Computed values

monoclinic palladium bismuth phosphide Pd4BiP (Cm, #8) by r2SCAN meta-GGA => average volume per atom 17.2 Å^3/atom
monoclinic Cu2SnTeS2 (Cc, #9) by DFT (PBEsol) => average volume per atom 22.0 Å^3/atom
cubic Tm (thulium) (Fm-3m, #225) by r2SCAN meta-GGA (remark: doubtful) => average volume per atom 34.6 Å^3/atom [lab value: Tm (P63/mmc): volume = 30.10 Å³/atom (diffraction)]
monoclinic Ir3Cu4Al3 intermetallic (P2/m, #10) by r2SCAN meta-GGA => average volume per atom 13.7 Å^3/atom
Bi4SiGeO10 (Cm) by r2SCAN meta-GGA => average volume per atom 14.3 Å^3/atom
orthorhombic strontium rhodium phosphide SrRh5P2 (Immm, #71) by r2SCAN meta-GGA => average volume per atom 15.8 Å^3/atom
monoclinic Mg6Te5Se (C2/m, #12) by HSE06 hybrid DFT => average volume per atom 25.1 Å^3/atom
orthorhombic Pd2Au12AlIn intermetallic (Cmmm, #65) by HSE06 hybrid DFT => average volume per atom 17.2 Å^3/atom
monoclinic Sb2SSeTe (C2/m, #12) by r²SCAN+D3(BJ) => average volume per atom 28.1 Å^3/atom
orthorhombic BaSrCdPBi (Cmc2_1, #36) by HSE06 hybrid DFT => average volume per atom 32.9 Å^3/atom
monoclinic PdP2S6 (C2, #5) by PET-MAD-S 1.6+D3(BJ) (machine-learned potential) => average volume per atom 20.6 Å^3/atom
KTlSe2 (I4/mcm) by PET-MAD-S 1.6 (machine-learned potential) => average volume per atom 29.6 Å^3/atom